Computed values

When Fe2CoGa (P4/mmm) is calculated with revTPSS, the net moment is 1.56 μB per atom. Experiment gives Fe2CoGa (L2_1, Fm-3m) a saturation moment per atom of 1.27 μB.
When MnCo₃ (R-3m, rhombohedral) (-1% equibiaxial strain in (0001)) is calculated with revPBE, the net moment is 2.01 μB per atom. Measurements on unstrained Co0.75Mn0.25 (alloy, Fm-3m) find a saturation moment per atom of 0.5 μB (magnetisation).
We ran RPBE on C15 YFe2 (Fd-3m) (-4.5% biaxial strain in the (111) plane) and found that its net moment is 1.02 μB per atom. As measured, unstrained YFe2 (Fd-3m) has a saturation moment per atom of 0.967 μB (0 K).
When RbK₃Mn₂F₁₂ (P-4m2, tetragonal) is calculated with DFT-r2SCAN, the net moment is 0.33 μB per atom.
When Rb₂MnHgF₆ (Fm-3m, cubic) is calculated with DFT-PBEsol, the net moment is 0.48 μB per atom.
We ran DFT (LDA) on Fe₅CdO₈ (F-43m, cubic) and found that its net moment is 0.94 μB per atom.
When FeCoPdNi (Pmmm, orthorhombic) is calculated with DFT-PBE, the net moment is 1.38 μB per atom. When Fe0.25Co0.25Ni0.25Pd0.25 (alloy, Fm-3m) is measured, the saturation moment per atom is 1.458 μB (50 K, isothermal magnetization curve).
We ran PBE+U on BaCr₂Mo₂O₁₁ (R-3m, rhombohedral) and found that its net moment is 0.00 μB per atom.
We ran DFT-PBEsol on ZrMoCoSi₂ (I-4m2, tetragonal) (-0.5% equibiaxial strain in (001)) and found that its net moment is 0.21 μB per atom.
When Mn₂SeTe (P-6m2, hexagonal) is calculated with rSCAN, the net moment is 0.00 μB per atom.
When MnHgPI (P3m1, trigonal) is calculated with DFT-r2SCAN, the net moment is 0.75 μB per atom.
We ran DFT-r2SCAN on K₂NiSn₂O₆ (C222₁, orthorhombic) and found that its net moment is 0.18 μB per atom.
We ran AM05 on Mn2Fe2PdNi3 (Pmmm) (+0.75% uniaxial strain along [010]) and found that its net moment is 1.84 μB per atom.
We ran DFT-r2SCAN on Sr₂VRuO₆ (P-1, triclinic) and found that its net moment is 0.22 μB per atom.
When FeCoMnNi (Pmmm) (+2% uniaxial strain along [100], other dimensions held) is calculated with DFT (LDA), the net moment is 1.02 μB per atom. In experiments on unstrained FeCoMnNi (fcc, Fm-3m), the saturation moment per atom is 0.19 μB (as-cast, not at 0 K).
We ran PBE+U on SnNiSbF₇ (Cmcm, orthorhombic) and found that its net moment is 0.19 μB per atom.
When SrFe₂HfO₆ (R32, rhombohedral) is calculated with DFT (LDA), the net moment is 0.59 μB per atom.
We ran DFT-PBEsol on CoMo (Pm-3m, cubic) (keeping the WMo lattice) and found that its net moment is 1.16 μB per atom.
We ran DFT-PBEsol on Sr₂Fe₂OS₂F₂ (I4/mmm, tetragonal) (ferromagnetic configuration) and found that its net moment is 0.87 μB per atom.
When CrAu₄ (I4/m, tetragonal) (uniaxial [100] strain of +0.5%) is calculated with DFT-PBEsol, the net moment is 0.76 μB per atom.
We ran PBE+U on Li₅Zr₂Co₃O₁₀ (P1, triclinic) and found that its net moment is 0.20 μB per atom.
When Co (Fm-3m, cubic) (uniaxial [111] strain of +1.5%) is calculated with DFT-PBE, the net moment is 1.67 μB per atom. In the lab, unstrained Co (fcc, Fm-3m) shows a saturation moment per atom of 1.7 μB (bulk phase value).
We ran DFT-PBE on ilmenite-type MnNiO₃ (uniaxial [1-100] strain of +4.5%) (remark: not the ground state) and found that its net moment is 1.00 μB per atom. When unstrained MnNiO3 (ilmenite, R-3) is measured, the saturation moment per atom is 0.14 μB (approximate, per formula unit).
When Sr2NiMoO6 (Fm-3m) (at 4.5 GPa) is calculated with DFT-PBE, the net moment is 0.20 μB per atom.